When orthorhombic AuZrTe5 (space group Cmcm, orthorhombic) is calculated with r2SCAN+rVV10, the magnetization M is 0.00 μ_B/atom.

We ran DFT (r2SCAN) on KInS2 (space group R-3m) and found that its average volume per atom is 24.0 Å³ per atom. Experimentally, KInS2 (C2/c) has a volume of 27.91 Å³/atom (diffraction).

When TlAuCl4 (space group C2/m) is calculated with DFT (r2SCAN), the electronic contribution to the dielectric constant is 4.05.

We ran r2SCAN+rVV10 on tetragonal AgSiF5 (space group I-4, tetragonal) and found that its ρ_calc is 4.30 g/cc, its energy above the lowest-energy combination of other phases is 56 meV/atom and its E_coh is 4.53 eV per atom.

We ran hybrid DFT (HSE06) on orthorhombic GeNF (space group Pca2_1, orthorhombic) and found that its calculated band gap is 4.69 eV.

We ran DFT-PBEsol on tetragonal CsMg4SnSb2 (space group P4/mmm, tetragonal) and found that its phonon-limited electrical resistivity at 300 K in the lowest-resistivity direction is 69.01 μΩ cm, its maximum-to-minimum directional resistivity ratio is 2.94, its phonon-limited electrical resistivity at 77 K from the Ziman formula is 16.24 μΩ cm, its phonon-limited temperature coefficient of resistivity α (300 K) is 0.36 % per K, its τ_Drude(300 K) is 11.6 fs and its Drude plasma frequency ωp from PBEsol is 2.19 eV.

We ran DFT (r2SCAN) on tetragonal BaPdF4 (space group I4/mcm, tetragonal) and found that its average volume per atom is 17.3 Å³ per atom.

When trigonal SrCe2N3 (space group P-3m1, trigonal) is calculated with DFT (r2SCAN), the heat of formation is -1.50 eV per atom.

When BeCH4Br2 (space group Aem2) is calculated with r2SCAN+D3, the magnetization M is 0.00 μ_B/atom.

When tetragonal Hg2SnSe4 (space group I-4, tetragonal) is calculated with optB86b-vdW, the average volume per atom is 28.4 Å³ per atom. Experimentally, it has a volume of 27.55 Å³/atom (diffraction).

When tetragonal Lu2Pd2Pb (space group P4/mbm, tetragonal) is calculated with r2SCAN+rVV10, the magnetization M is 0.00 μ_B/atom.

When AlTi4N3 (space group P63/mmc) is calculated with DFT (r2SCAN), the vF (rms) is 2.99 10⁵ m/s and the middle plasma frequency divided by the lowest is 1.0.

We ran r2SCAN+rVV10, averaged at 300 K on trigonal SrMg2Bi2 (space group P-3m1, trigonal) and found that its average effective mass of holes is 0.44 m0.

We ran Boltzmann equation in PET-MAD, on a structure that the potential relaxed and DFT didn't on monoclinic Rb2Cd5O6 (space group P2/c, monoclinic) (temperature: 300) and found that its relative coherence contribution to the lattice thermal conductivity at 300 K (BTE, machine-learned potential) is 27 %, its MLIP-BTE ratio of four-phonon to total scattering for heat-conducting modes at T = 300 K is 10 % and its mean free path above which phonons carry half of the heat at 300 K (Boltzmann transport, machine-learned potential) is 8.9 nm.

We ran DFT (r2SCAN) on orthorhombic Ba3CuZnSb3 (space group Amm2, orthorhombic) and found that its ρ_calc is 5.56 g/cc, its energy above the lowest-energy combination of other phases is 72 meV/atom, its E_coh is 3.31 eV per atom and its D(EF) is 0.23 per eV per atom.

We ran DFT (r2SCAN) on tetragonal ZrHg3SiTe (space group P4/nmm, tetragonal) and found that its magnetization M is 0.00 μ_B/atom.